Computed values

At the RPBE level, ZrO2 (space group Pca21) shows a computed smallest direct gap of 4.050 eV. In the lab, ZrO2 (monoclinic, P21/c) shows a smallest direct gap of 5.3 eV (electron energy loss spectroscopy).